NiPdZn2As2 (space group P-4m2), +1.5% uniaxial strain along [100] | WC | mean atomic volume 16.0 Å³ per atom
YRb2KI6 (space group R-3) | PET-OMat-S (machine-learned potential) | G_VRH 3.41 GPa | VRH-averaged elastic modulus E 9.04 GPa | C11 14.43 GPa | C12 7.73 GPa | C13 6.01 GPa | C33 10.77 GPa
Ca2In2S5 (space group P-3m1), +0.8% biaxial strain in the (0001) plane | PET-MAD-S 1.6+D3(BJ) (machine-learned potential) | frequency of the lowest Γ-point optical mode (negative values denote imaginary frequencies) 31.12 1/cm
vanadium monocarbide (VC) (space group Cmcm) | PET-OMAD-S (machine-learned potential) | mean atomic volume 8.2 Å³ per atom [observed: VC (Fm-3m): volume = 9.14 Å³/atom (diffraction)]
AuScBa2O6 (space group Fm-3m) | PBEsol | ε(0) 24.0
Mg2TeS (space group P-4m2) | HSE06 | calculated band gap 2.50 eV
fluorite-type In2Pt, +3% [110]/[001] shear strain | LDA (VWN) | calculated band gap 0.00 eV
BiGa2Sb (space group P-4m2) | PET-OMAD-S (machine-learned potential) | polycrystalline shear wave velocity 1.800 km s⁻¹ | Debye characteristic temperature from elastic data 192.3 K
AlCuPt2 (space group Cmmm) | r2SCAN | mean atomic volume 13.8 Å³ per atom
titanium mononitride (TiN) (space group P-6m2), constrained to the MoN lattice | PET-OMat-S (machine-learned potential) (remark: without LO-TO splitting) | maximum zone-center phonon frequency (no LO-TO splitting) 426 1/cm
Al2LiNaTe4 (space group I-4) | r2SCAN+D3(BJ) | conduction-band effective mass 0.48 m0
titanium nitride bromide (TiNBr) (space group R-3m), -2% uniaxial strain parallel to [11-20] | DD-RSH-CAM | calculated band gap 1.76 eV
Nb2Sc2O7 (space group C2/m) | HSE06 | K0 149 GPa
Mg3CaC8 (space group Immm) | r2SCAN | direction-averaged hole mass mh (harmonic mean) 1.402 m0 | highest zone-center phonon frequency of the computed cell 2005 1/cm
NbHf (space group Fd-3m) | HSE06 | frequency of the lowest Γ-point optical mode (negative values denote imaginary frequencies) -112.4 1/cm
MoV3 (space group P4/mmm) | SevenNet-l3i5 (machine-learned potential) | C44 38.19 GPa | Poisson's ratio νH in the Hill approximation 0.393 | longitudinal wave velocity of the polycrystalline aggregate 5.811 km s⁻¹ | polycrystalline shear wave velocity 2.437 km s⁻¹ | Debye characteristic temperature from elastic data 339.6 K
Al3Co4La (space group R-3m), constrained to the LaPt4Al3 lattice | PBEsol (remark: without LO-TO splitting) | maximum zone-center phonon frequency (no LO-TO splitting) 383 1/cm
Ag2LuGaSe2Te2 (space group C2) | HSE06 | mean atomic volume 30.4 Å³ per atom
scandium monogermanide (ScGe) (space group Cmcm) | MACE-MPA-0 (machine-learned potential) (remark: without LO-TO splitting) | maximum zone-center phonon frequency (no LO-TO splitting) 252 1/cm
LaSn2 (space group Fd-3m) | r2SCAN | D_calc 7.258 g/cc | average distance from each atom to its closest neighbor 3.302 Å | cell length a 8.831 Å | ⟨dNN⟩ (Sn site, 6-fold coordination) 3.122 Å
NaAg3HfS4 (space group P-43m) | PBEsol | mean atomic volume 24.3 Å³ per atom
NbHfGe2 (space group R-3m) | PET-MAD-S 1.6 (machine-learned potential) | formation energy per atom -0.42 eV atom⁻¹
CoMnCaP2 (space group I-4m2) | r2SCAN (remark: without LO-TO splitting) | maximum zone-center phonon frequency (no LO-TO splitting) 430 1/cm
GaPtFeMn (space group F-43m) | BLYP | mean density of states in a window of roughly ±0.2 eV centred on EF 0.947 states/eV per atom | Fermi velocity averaged over the Fermi surface 1.783 10⁵ m/s | spin polarization around the Fermi energy 16.65 % | largest single-site spin moment (m_max) 3.060 μ_B
Cr8Ta3Hf (space group P-4m2) | AM05 (remark: doubtful: it includes the strain energy of another functional's geometry) | formation energy per atom -0.12 eV atom⁻¹
CaSrRbO6I (space group R3) | PBEsol | mean atomic volume 16.0 Å³ per atom
Co8RhNi (space group P4/m) | r2SCAN | calculated band gap 0.00 eV
SrThBr6 (space group C2/m) | rVV10 | K0 18 GPa
CSi3 (space group P3m1) | r2SCAN | D_calc 2.710 g/cc | average distance from each atom to its closest neighbor 2.023 Å | cell length a 3.410 Å | lattice constant c 17.57 Å | ⟨dNN⟩ (C site, 4-fold coordination) 2.012 Å
InTi3B (space group Pm-3m) | mBEEF | mean atomic volume 16.0 Å³ per atom
Ga3Al3P2Sb4 (space group P3m1), -0.75% uniaxial strain along [11-20] | r2SCAN | frequency of the lowest Γ-point optical mode (negative values denote imaginary frequencies) 32.80 1/cm
CaBa3 (space group Pm-3m) | MACE-MPA-0 (machine-learned potential) | mean atomic volume 57.9 Å³ per atom